{"formula": "orthorhombic LuFeO3", "sg": "Pnma, no. 62", "xc": "B3LYP", "lattice constant a [Å]": 5.583, "lattice constant b [Å]": 7.669, "lattice constant c [Å]": 5.253, "experiment": "a = 5.547, b = 7.565, c = 5.213 Å (diffraction, on the paper's own axes)"}
{"formula": "cubic SrF2", "sg": "Fm-3m, no. 225", "xc": "DFT-r2SCAN", "lattice constant a [Å]": 5.787, "experiment": "a = 5.8 Å (fluorite type)"}
{"formula": "1T-VSe2", "sg": "P-3m1", "xc": "HSE06+D3, Reuss's bound, as under hydrostatic pressure", "bulk modulus [GPa]": 46, "experiment": "bulk modulus = 46.5 GPa (1T trigonal, 300 K, high-pressure powder x-ray diffraction)"}
{"formula": "Na3As-type Na3Sb", "xc": "DFT (LDA)", "lattice constant a [Å]": 5.213, "lattice constant c [Å]": 9.261, "experiment": "a = 5.366 Å"}
{"formula": "K2Ca(CO3)2", "sg": "R-3m", "xc": "optB88-vdW, Reuss's bound, as under hydrostatic pressure", "bulk modulus [GPa]": 49, "experiment": "bulk modulus = 48.8 GPa (single crystal, 298 K, single-crystal synchrotron XRD in helium to 6 GPa)"}
{"formula": "ZrAu2", "sg": "I4/mmm", "xc": "revPBE+D3", "net moment [μB/atom]": 0.0}
{"formula": "ordered chalcopyrite ZnSnP2", "xc": "BEEF-vdW", "isotropic shear modulus [GPa]": 38.4, "isotropic Young's modulus [GPa]": 95.8, "isotropic Poisson's ratio": 0.246, "elastic constant C11 [GPa]": 96.8, "elastic constant C12 [GPa]": 45.8, "elastic constant C13 [GPa]": 45.6}
{"formula": "trigonal Ca3Ga3TaSi2O14", "sg": "P321, no. 150", "xc": "revPBE", "energy of formation [eV/atom]": -2.5}
{"formula": "orthorhombic Li4GeS4", "sg": "Pnma, no. 62", "xc": "PBE+D3", "volume [Å³/atom]": 18, "experiment": "volume = 18.59 Å³/atom (diffraction)"}
{"formula": "orthorhombic PbAlO(BO3)", "sg": "Pnma, no. 62", "xc": "r²SCANh", "lattice constant a [Å]": 7.039, "lattice constant b [Å]": 5.729, "lattice constant c [Å]": 8.006, "experiment": "a = 6.921, b = 5.713, c = 8.021 Å (295 K, powder neutron diffraction, on the paper's own axes)"}
{"formula": "monoclinic CaCuP2O7", "sg": "P21/c, no. 14", "xc": "revPBE+D3", "electronic permittivity": 3.57}
{"formula": "braunite Mn7SiO12", "xc": "vdW-DF3-opt2", "volume [Å³/atom]": 10, "experiment": "volume = 10.33 Å³/atom (diffraction)"}
{"formula": "mullite-type Bi2Fe4O9", "xc": "revPBE+D3", "remark": "D3 may have made this false", "lattice constant a [Å]": 7.935, "lattice constant b [Å]": 8.510, "lattice constant c [Å]": 6.022, "experiment": "a = 7.976, b = 8.444, c = 6.006 Å (orthorhombic Pbam, 300 K, neutron powder diffraction, on the paper's own axes)"}
{"formula": "orthorhombic Nd2Te3 (neodymium telluride)", "sg": "Pnma, no. 62", "xc": "SCAN", "volume [Å³/atom]": 33, "experiment": "volume = 31.72 Å³/atom (153 K, diffraction)"}
{"formula": "chalcopyrite MnGeAs2", "xc": "PBE+U", "volume [Å³/atom]": 25}
{"formula": "trigonal Li2ZrF6 (lithium zirconium fluoride)", "sg": "P-31m, no. 162", "xc": "DFT (LDA)", "remark": "without LO-TO splitting", "top optical phonon [cm-1]": 591}